O5TiW [#38], under biaxial strain of -1% in the (010) plane by r2SCAN → volume 12.8 Å³/atom
Se3Sr4Te [#123] by HSE06 → volume 32.6 Å³/atom
MgPb2SeTe2 [Immm] by r2SCAN → volume 30.6 Å³/atom
AgCl3Mg [#148] by r2SCAN → volume 22.2 Å³/atom
As2Be4NaP [#12] by HSE06 → volume 15.3 Å³/atom
Zr3PtNiAgAl3 [P-6] by PBEsol → volume 17.1 Å³/atom
AsPRu [#10] by PBEsol → volume 15.4 Å³/atom
1T-TiS2 [P-3m1], -1% uniaxial strain along [0001] by rev-vdW-DF2 → volume 18.5 Å³/atom; vs measured: unstrained TiS2 (P-3m1): volume 18.96 Å³/atom (diffraction)
KMnF3 [I4/mcm], +1.5% uniaxial strain along [001] by PET-OMat-S+D3(BJ) (machine-learned potential) (remark: not the ground state) → volume 15.1 Å³/atom; vs measured: unstrained KMnF3 (Pm-3m): volume 14.65 Å³/atom (293 K, diffraction)
Ca3NdPd4 [#123] by PBEsol → volume 21.2 Å³/atom
CdI2-type S2Si by r2SCAN+D3(BJ) → volume 18.1 Å³/atom; vs measured: S2Si (I-42d): volume 21.34 Å³/atom (diffraction)
AgV3 [#221], 7.5 GPa by PBEsol → volume 13.4 Å³/atom
C4NNb5 [#166] by OFR2 → volume 11.1 Å³/atom
Ru3Ni2Cu [P4mm] by PET-OMAD-S (machine-learned potential) → volume 12.2 Å³/atom
BaF6Zr [#225] by r2SCAN → volume 24.5 Å³/atom; vs measured: BaF6Zr (Cmme): volume 15.02 Å³/atom (293 K, diffraction)
Ga4PtRu3 [#166] by SevenNet-l3i5 (machine-learned potential) → volume 14.2 Å³/atom